Simulation summary

Formula; Space group; System; Theory; Remark; Highest Γ-point phonon frequency [cm^-1]; observed
InFe3O6; R3, rhombohedral; -; PET-OMat-S (machine-learned potential); without LO-TO splitting; 614; -
TeMoO6; P4mm; -; DFT-PBEsol; without LO-TO splitting; 956; -
WTe2; -; 2D sheet, under an in-plane biaxial strain of -0.5%; Stillinger-Weber (force field); without LO-TO splitting; 264; -
Pd2BC2; I4/mmm, tetragonal; -; SevenNet-l3i5 (machine-learned potential); without LO-TO splitting; 1331; -
LiGaO2; R-3m, rhombohedral; fixed LiInO2 cell; MACE-MPA-0 (machine-learned potential); without LO-TO splitting; 455; -
BiOF; R-3m, rhombohedral; (0001) in-plane biaxial strain of -3.6%; DFT-PBEsol; without LO-TO splitting; 462; -
SrTiO2; R3m; -; MACE-MPA-0 (machine-learned potential); without LO-TO splitting; 477; -
Ge7S2Se5; R-3m, rhombohedral; -; MACE-MPA-0 (machine-learned potential); without LO-TO splitting; 217; -
Rb2NiTe2; Immm, orthorhombic; [010] axis strained by +2%, remaining dimensions unchanged; DFT-PBE; without LO-TO splitting; 226; -
MgSiP2; P3m1, trigonal; -; DFT-PBEsol; without LO-TO splitting; 533; -
Zr3Sn3N8; P-6, hexagonal; -; PET-OMAD-S (machine-learned potential); without LO-TO splitting; 778; -
ZrCoBi; F-43m, cubic; ε_[110] = -0.75%, uniaxial; DFT-PBEsol; without LO-TO splitting; 226; -
ZnHgSeTe; R3m, rhombohedral; fixed CdHgSeTe cell; PET-OMat-S (machine-learned potential); without LO-TO splitting; 137; -
AgTa2Sb3; P-4m2, tetragonal; -; DFT-PBEsol; without LO-TO splitting; 208; -
zinc blende Si0.5Ge0.5; -; (001) in-plane biaxial strain of +0.75%; DFT-PBE; without LO-TO splitting; 397; Si0.5Ge0.5 (diamond-type random alloy, Fd-3m): highest zone-centre phonon = 490 cm⁻¹ (film, 300 K, Raman scattering)
ordered Sc0.5In0.5N; R-3m, rhombohedral; biaxially strained by +2% in the (0001) plane, cell otherwise fixed; MACE-MPA-0 (machine-learned potential); without LO-TO splitting; 465; -
TaAlN2; P-3m1, trigonal; -; DFT-PBE; without LO-TO splitting; 685; -
GaAlSb2; Pmc21; +3.6% shear strain between [100] and [010]; MACE-MPA-0 (machine-learned potential); without LO-TO splitting; 286; -
diamond cubic Si; Fd-3m, cubic; -; CHGNet 0.3.0 (machine-learned potential); without LO-TO splitting; 381; highest zone-centre phonon = 520.2 cm⁻¹ (diamond, single crystal, 298 K, Raman scattering)
yuanjiangite (AuSn); -; -; DFT-PBEsol; without LO-TO splitting; 162; -
B4AlNP4; R3m, rhombohedral; -; PET-OMat-S (machine-learned potential); without LO-TO splitting; 876; -
Pb2ZrTiO6; Amm2; -; SevenNet-l3i5+D3(BJ) (machine-learned potential); without LO-TO splitting; 701; -
ordered IrGe0.5Si0.5; Pmn2_1, orthorhombic; -; SevenNet-l3i5 (machine-learned potential); without LO-TO splitting; 389; -
wolframite-type ScTaO4; -; (001) in-plane biaxial strain of -4.5%; DFT-PBEsol; without LO-TO splitting; 871; -
CoCu2Al2; Imm2; -; EAM (force field); "doubtful: it relaxed to a cell whose proportions differ from the given one's by over 8%; without LO-TO splitting"; 290; -
LaYO3; P3m1, trigonal; -; DFT-PBEsol; without LO-TO splitting; 494; -
Y4Bi3Sb; Pm-3m, cubic; under +1.5% shear between [110] and [001]; DFT-r2SCAN; without LO-TO splitting; 151; -
Na3As; Fm-3m, cubic; -; optB88-vdW; without LO-TO splitting; 182; -
gamma TiAl; -; -; DFT-PBE; without LO-TO splitting; 303; -
ferroelectric LiTaO3; R3c, rhombohedral; -; DFT-PBE; without LO-TO splitting; 886; -
CuSb4; Ccce, orthorhombic; -; MACE-MPA-0 (machine-learned potential); without LO-TO splitting; 125; -
InOBr; Pmmn, orthorhombic; ε_[010] = +3%, uniaxial; PET-OMat-S+D3(BJ) (machine-learned potential); without LO-TO splitting; 556; -